Computed values

| Formula | Space group | Case | lab value | Method | Result |
|---|---|---|---|---|---|
| tetragonal KNaTl2Te4 | I422 | - | - | r²SCAN+rVV10 | density 6.22 g cm⁻³; energy relative to competing phases 40 meV per atom; cohesion energy 2.68 eV/atom |
| hexagonal Ba2Cu2I | P-6m2 | - | - | PBEsol | smallest principal value of the phonon-limited resistivity tensor at 300 K 38.09 micro-ohm cm; ρ_max/ρ_min over crystal directions 25.84; square-wire resistivity ρ (w = 8 nm, T = 300 K) 52.1 micro-ohm cm |
| Th3HgC | Pm-3m | - | - | r2SCAN | E_form -0.29 eV/atom |
| orthorhombic YCuGe2 | Cmcm | - | - | r2SCAN | net magnetic moment μ 0.00 μ_B/atom |
| rhombohedral ScGeTe3 | R-3 | - | - | optB86b-vdW | net magnetic moment μ 0.00 μ_B/atom |
| tetragonal KInCl4 | I41/a | - | - | an optimally tuned hybrid with spin-orbit coupling | calculated band gap 7.18 eV |
| orthorhombic Dy7Ir2Te2 | Imm2 | - | - | r2SCAN | mean atomic volume 26.6 Å^3/atom |
| Mn2AlB4 | Immm | - | - | r2SCAN | density 5.09 g cm⁻³; energy relative to competing phases 51 meV per atom; cohesion energy 5.23 eV/atom; N(E_F) 0.21 per eV per atom |
| wurtzite zinc monoxide | - | - | volume = 11.90 Å³/atom (293 K, diffraction) | r2SCAN | mean atomic volume 11.8 Å^3/atom |
| hexagonal thallium indium selenide | P63/mmc | - | TlInSe2 (tetragonal, I4/mcm): density = 7.18 g/cm³ (single crystal, 293 K) | r2SCAN | density 7.25 g cm⁻³; energy relative to competing phases 31 meV per atom; cohesion energy 3.03 eV/atom |
| cubic Li2IrGa | F-43m | - | - | r2SCAN | calculated band gap 0.00 eV |
| Rb2SiO3 | Cmcm | - | - | a learned potential, harmonic, on a structure that the potential relaxed and DFT didn't | frequency of the softest zone-centre optic mode with a machine-learning interatomic potential (negative when imaginary) 74 cm⁻¹; ML-potential frequency of the top Gamma-point phonon excluding the LO shift 1029 cm⁻¹; lowest vibrational wavenumber among modes that double the unit cell (machine-learned force field, negative when imaginary) -51 cm⁻¹; MLIP minimum phonon frequency ω_min (negative if imaginary, otherwise 0) -51 cm⁻¹; upper limit of the phonon spectrum predicted by an ML potential 1094 cm⁻¹ |
| monoclinic SrNF | C2/m | - | - | r2SCAN | net magnetic moment μ 0.00 μ_B/atom |
| NaAlSiS4 | I-4 | - | - | r2SCAN | mean atomic volume 24.2 Å^3/atom |
| Zr2PtGa2 | P4/mbm | - | - | r2SCAN | net magnetic moment μ 0.00 μ_B/atom |
| AgAsF6 | R-3 | no spin | - | r2SCAN | shear modulus G 7 GPa; elastic modulus (E) 17 GPa |
| CsCdF3 | P63/mmc | - | - | r2SCAN | total (electronic + ionic) dielectric constant 6.4 |
| tetragonal CsCaICl2 | I4/mcm | - | - | at 0 K, the Pockels tensor | largest clamped electro-optic coefficient 0.00 pm/V; highest ratio of constant-strain n³r to relative permittivity along the field 0.00 pm/V; maximum clamped electro-optic figure of merit n³r 0.0 pm/V |
| tetragonal K3PdC2F | P4/mmm | - | - | HSE06 | calculated band gap 1.85 eV |
| NaPaKr2Cl6 | Fm-3m | - | - | DD-r²SCANH with spin-orbit coupling | DD-r2SCANH minimum direct gap minus fundamental gap 0.00 eV |
| monoclinic sodium beryllium borate fluoride | Cc | gap: HSE06, wavelength: 589, thickness: 500 | - | r²SCAN+rVV10 with independent particles and HSE06's gap | high-frequency dielectric constant ε_∞ in the independent-particle approximation 1.90 |
| trigonal silicon diiodide | P-3m1 | - | - | r²SCAN+D4 | minimum energy spacing between the highest and second-highest valence bands near the band edge 1.42 eV; hole effective mass in the lightest direction 0.88 m0; highest hole effective mass in any crystal direction 1.41 m0; VB1–VB2 splitting at the VBM 1.56 eV; mean conduction-band effective mass parallel to the layers 0.25 m0 |
| monoclinic Li2Hg2GeTe5 | C2 | - | - | HSE06 | E_form -0.48 eV/atom |
| rhombohedral Sr2BiSbO6 | R-3 | - | - | DD-r²SCANH with spin-orbit coupling | calculated band gap 3.81 eV |